{"compound": "AlCo2Pt", "space_group": "Pmmm, orthorhombic", "system": "+1.6% biaxial strain in the (100) plane", "method": "PBEsol", "net moment [μB/atom]": 0.6}
{"compound": "CrPS4", "space_group": "C2/m, monoclinic", "system": "-2.25% biaxial strain in the (001) plane", "method": "r²SCAN", "net moment [μB/atom]": 0.5}
{"compound": "Co3GeRuSi3", "space_group": "R3, rhombohedral", "system": "-0.8% uniaxial strain along [11-20]", "method": "PBE", "net moment [μB/atom]": 0.1}
{"compound": "O3VY", "space_group": "Pnma, orthorhombic", "system": "started as Pnma", "method": "r²SCAN", "net moment [μB/atom]": 0.4}
{"compound": "LiNa2O6Os2", "space_group": "R-3, rhombohedral", "method": "r²SCAN", "net moment [μB/atom]": 0.1}
{"compound": "MnZn", "space_group": "Pm-3m, cubic", "system": "-1% biaxial strain in the (110) plane", "method": "PBEsol", "net moment [μB/atom]": 1.4}
{"compound": "CdCl2-type Cl2Ni", "system": "-4.5% biaxial strain in the (0001) plane", "method": "LDA", "net moment [μB/atom]": 0.7}
{"compound": "Bi7Ni6Pd14", "space_group": "R-3, rhombohedral", "method": "PBE", "net moment [μB/atom]": 0.0}
{"compound": "Mn2Mo4O17Tl", "space_group": "P-3m1, trigonal", "method": "r²SCAN", "net moment [μB/atom]": 0.3}
{"compound": "bcc Fe", "space_group": "Im-3m, cubic", "system": "+4.5% biaxial strain in the (111) plane", "method": "r²SCAN", "net moment [μB/atom]": 2.6, "expt.": "unstrained Fe (bcc, Im-3m): saturation moment per atom = 2.2 μB (0 K)"}
{"compound": "CrMoN5Ti3", "space_group": "I4mm, tetragonal", "method": "LDA", "remark": "not the ground state", "net moment [μB/atom]": 0.2}
{"compound": "Heusler Co2GaMn", "method": "PBE", "net moment [μB/atom]": 1.0, "expt.": "saturation moment per atom = 1.012 μB (L21 full Heusler (Cu2MnAl type), magnetometry)"}